[r2SCAN+rVV10] Al1 Au1 Se2 (space group P4₂/m, tetragonal), (1 0 0) face, top layer half a layer of Au, then Se: γ_surf = 0.3 J/m^2
[r²SCAN] Cr1 Ge1 Ru2 (space group Fm3̄m, cubic), (1 1 1) face, top layer Ru, then Cr: work function φ = 4.5 eV
[r²SCAN] Ba8PtAu2 (space group C2/m), (221) surface, ending in Au over Ba: γ_surf = 0.4 J/m^2
[r²SCAN] Ga0.5Rh1.5O3 (space group R-3c), random alloy: formation enthalpy = -1.2 eV per atom
[r2SCAN+rVV10] Ca1 S5 Sn2 (space group Pmmn, orthorhombic): E_exfol = 15.3 meV/Å², exfoliation energy = 47 meV/atom, ionisation energy I of the free-standing layer = 6.55 eV, monolayer electron affinity χ = 4.80 eV
[r2SCAN with HSE06 band edges] strontium orthostannate (space group Cmce, orthorhombic), substitutional lanthanum on the strontium site: donor ionization energy (+1/0) = 0.02 eV
[r2SCAN+rVV10] Eu1 F2 I2 Sr1 (space group P4mm, tetragonal): volume = 26 Å^3/atom
[HSE06] B4 Ba1 Bi2 O10 (space group P2₁/c, monoclinic), substitutional nitrogen on the oxygen site, site 4e at 0.13 0.66 0.4: (+3/+1) thermodynamic transition level above the valence band edge = 0.01 eV, (+3/+1) thermodynamic transition level below the conduction band edge = 4.69 eV, (+1/0) thermodynamic transition level above the valence band edge = 0.41 eV, donor ionization energy (+1/0) = 4.29 eV, acceptor ionization energy (0/-1) = 1.72 eV, (0/-1) thermodynamic transition level below the conduction band edge = 2.98 eV
[r²SCAN] Hf1 Se1 Ti3 (space group Pnma, orthorhombic): volume = 18 Å^3/atom
[r²SCAN] PtVO4 (space group I41md), (100) surface, ending in O over PtVO2, from the bulk band edges: CBM depth below vacuum = 5.5 eV
[r²SCAN] Ga5 Mn2 (space group P4/mbm, tetragonal), (3 1 0) face, top layer Ga, then Mn: work function φ = 4.4 eV
[r²SCAN] dolomite calcium magnesium carbonate: volume = 11 Å^3/atom [experimental value: volume = 10.69 Å³/atom (diffraction)]
[r2SCAN with HSE06 band edges] potassium metaphosphate (space group P2₁/c, monoclinic), substitutional chlorine on the oxygen site, site 4e at 0.27 0.55 0.03, in the growth that favours it most: formation energy for EF in the middle of the band gap = 1.48 eV
[HSE06] cadmium telluride, V_Cd-mediated Mg_Cd diffusion, q=-2: 3D migration barrier = 1.05 eV, maximum E_saddle among steps that move the dopant = 0.94 eV
[r2SCAN+rVV10 with HSE06 band edges] BiInSe3 (space group R3m), F on Se's site, site 3a at 0 0 0.82, in the growth that favours it most: formation energy for EF in the middle of the band gap = 0.51 eV
[r2SCAN with HSE06 band edges] olivine-type Mg₂GeS₄, magnesium-on-germanium antisite defect, in the growth that favours it most (remark: further charges may be stable): formation energy at the VBM for charge state +2 = 0.52 eV, formation energy at the VBM for charge state +1 = 2.07 eV, formation energy at the VBM for charge state 0 = 2.77 eV, formation energy at the VBM for charge state -1 = 3.81 eV, formation energy at the VBM for charge state -2 = 5.21 eV
[HSE06] Au1 F12 Sb2 (space group P1̄, triclinic), (1 0 1) face, top layer 2 F, then F, from the bulk band edges: ionisation energy = 10.2 eV
[HSE06] magnesium selenate (space group Cmcm, orthorhombic), substitutional nitrogen on the oxygen site, site 8g at 0.25 0.47 0.25 (remark: further charges may be stable): acceptor ionization energy (0/-1) = 2.93 eV, (0/-1) thermodynamic transition level below the conduction band edge = 2.42 eV
[r2SCAN+rVV10] orthorhombic antiperovskite Ba₃SiO, (1 0 0) face, top layer 2 Ba, then Si, from the bulk band edges (remark: The ionisation energy lies outside the usual range, so it may be wrong): ionisation energy = 1.8 eV
[DD-RSH-CAM] Ba2 O5 Y2 (space group C2/m, monoclinic), substitutional potassium on the barium site: (+1/0) thermodynamic transition level above the valence band edge = 1.58 eV, donor ionization energy (+1/0) = 4.14 eV, acceptor ionization energy (0/-1) = 1.86 eV, (0/-1) thermodynamic transition level below the conduction band edge = 3.85 eV
[r2SCAN with HSE06 band edges] magnesium scandium sulfide (space group Fd3̄m, cubic), substitutional cobalt on the magnesium site: emission linewidth at 300 K for electron capture by the +1 charge state = 0.35 eV
[r²SCAN] aluminum arsenide, oxygen-oxygen pair (O_As–O_As) (remark: the host may rearrange around O_As–O_As(-2)): binding energy for O_As⁻¹ + O_As⁻¹ ⇌ (O_As-O_As)⁻² (energy cost of separating the pair) = 0.46 eV
[HSE06] Br1 H1 O1 Rb2 (space group P2₁/m, monoclinic), bromine vacancy: (+1/0) thermodynamic transition level above the valence band edge = 4.00 eV, donor ionization energy (+1/0) = 1.05 eV
[r²SCAN] cubic La2O3 (space group Ia-3), neutral La vacancy, site 24d at 0.28 0 0.25, La-rich: energy of formation with atoms fixed at their unrelaxed positions = 15.08 eV, net magnetic moment change Δμ = 1 μB
[HSE06] Zn4SeS3 (space group R3m), Se on Zn's site, site 3a at 0 0 0.5 (remark: further charges may be stable): (+1/0) thermodynamic transition level above the valence band edge = 0.28 eV, donor ionization energy (+1/0) = 2.44 eV, acceptor ionization energy (0/-1) = 1.74 eV, (0/-1) thermodynamic transition level below the conduction band edge = 0.98 eV, (-1/-2) thermodynamic transition level above the valence band edge = 1.97 eV, (-1/-2) thermodynamic transition level below the conduction band edge = 0.75 eV
[r2SCAN with HSE06 band edges] La2TiO5 (space group Pnma), Ti on La's site, site 4c at 0.1 0.25 0.22: N_unpaired (q = +1) = 0.00, N_unpaired (q = 0) = 1, N_unpaired (q = -1) = 0.00
[HSE06] indium phosphide, oxygen-carbon pair (O_P–C_P) (remark: shallow levels aren't counted): lowest-energy charge state throughout the bandgap = 0 e
[r²SCAN] stannite-type silver zinc tin sulfide, (1 0 1) face, top layer S, then Sn, from the bulk band edges: ionisation energy = 6.0 eV
[r2SCAN with HSE06 band edges] Ba1 La2 O4 (space group Fd3̄m, cubic), barium vacancy, in the growth that favours it most: formation energy for EF in the middle of the band gap = 1.85 eV
[r²SCAN] bixbyite In2O3 (space group Ia-3), N on O's site next to Ti on In's site: minimum computed energy of the pair at 3.83 Å relative to the pair at its shortest separation (total charge 0) = 0.14 eV, minimum computed energy of the pair at 4.03 Å relative to the pair at its shortest separation (total charge 0) = 0.21 eV, minimum computed energy of the pair at 4.28 Å relative to the pair at its shortest separation (total charge 0) = 0.23 eV, minimum computed energy of the pair at 4.3 Å relative to the pair at its shortest separation (total charge 0) = 0.28 eV, minimum computed energy of the pair at 4.31 Å relative to the pair at its shortest separation (total charge 0) = 0.14 eV, minimum computed energy of the pair at 4.34 Å relative to the pair at its shortest separation (total charge 0) = 0.13 eV
[r2SCAN+rVV10] TbZrSb (space group I4/mmm), (103) surface, ending in Sb over Tb: work function φ = 4.0 eV
[r2SCAN+rVV10] TlTaOBr2Cl2 (space group C2), neutral Cl vacancy, Cl-rich: formation energy = 3.3 eV